At the DFT-PBEsol level, bcc vanadium shows a DOS within ~0.4 eV of E$_F$ of 1.634 states/eV per atom, a polarization-averaged intraband plasma energy of 8.431 eV and an orientation-averaged ρλ product of 3.372 10⁻¹⁶ Ω m². Experiment gives it a plasma energy of 5.16 eV (Drude fit by eye to infrared optical constants). At the DFT (r2SCAN) level, akimotoite (magnesium metasilicate) (+1.5% [1$\bar{1}$00] uniaxial strain) (remark: without LO-TO splitting) shows a maximum zone-center phonon frequency (no LO-TO splitting) of 797 cm-1. As measured, unstrained MgSiO3 (R-3) has a highest zone-centre phonon of 802 cm⁻¹ (powder, 293 K, Raman spectroscopy). According to SevenNet-l3i5 (machine-learned potential), Y$_4$NbV$_3$Si$_4$ in I$\bar{4}$2m, #121 has a volume of 19.9 Å^3/atom. At the hybrid DFT (HSE06) level, KLaSe$_2$ in P6$_3$/mmc, #194 shows an electron effective mass m* of 0.61 m₀. According to rev-vdW-DF2, PtPd$_2$Al in P4/mmm, #123 has a lowest zone-center optical phonon frequency (negative if imaginary) of 110.6 cm-1. At the SevenNet-0 (machine-learned potential) level, Au$_2$AsPO$_8$ in C2, #5 shows a polycrystalline transverse sound velocity of 1.534 km/s and a Debye temperature Θ$_D$ from the average sound velocity of 203.0 K. At the DFT-PBEsol level, La$_3$As$_2$O in Immm, #71 shows an enthalpy of formation of -1.86 eV atom⁻¹. According to DFT-PBEsol, TiTaAlC in P6$_3$mc, #186 has a DOS within ~0.2 eV of E$_F$ of 0.342 states/eV per atom. According to DFT (LDA), Ni$_3$Ge in I4/mmm, #139 has a calculated energy gap of 0.00 eV. According to DFT (r2SCAN), CsPSSe$_2$ in Immm, #71 (+1.6% [100] uniaxial strain) has a strain energy of 0.645 meV atom⁻¹ and a uniaxial normal stress (compression negative) of 0.364 GPa. According to DFT (r2SCAN), TlMgScCl6 in P312 (remark: without LO-TO splitting) has a maximum zone-center phonon frequency (no LO-TO splitting) of 332 cm-1. At the vdW-DF3-opt1 level, Sn$_4$TiS$_4$Se$_6$ in P3m1, #156 shows a volume of 23.7 Å^3/atom.